Simulation summary

Crystal  Symmetry  Functional  Result  lab value
Cl6InLi2Na  R3  DFT-r2SCAN  theoretical minimum vertical gap between the valence and conduction bands 4.37 eV  -
MoS4Se4W3  P-6m2  GW (G0W0 from r²SCAN)  theoretical minimum vertical gap between the valence and conduction bands 1.34 eV; quasiparticle weight at the valence band maximum 0.76; CBM quasiparticle weight Z 0.76; theoretical E_g^SOC 1.09 eV; theoretical SOC-corrected minimum direct gap 1.09 eV  -
BiCa4OSb  I4mm  GW (G0W0 from r²SCAN)  theoretical minimum vertical gap between the valence and conduction bands 2.33 eV; quasiparticle weight at the valence band maximum 0.78; CBM quasiparticle weight Z 0.78; theoretical E_g^SOC 1.67 eV; theoretical SOC-corrected minimum direct gap 1.94 eV  -
tantalum dioxide  I4_1/a  DFT-HSE06  theoretical minimum vertical gap between the valence and conduction bands 1.41 eV; theoretical E_g^SOC 1.07 eV; theoretical SOC-corrected minimum direct gap 1.35 eV  TaO2 (P42/mnm): band gap 0.3 eV (film, spectroscopic ellipsometry)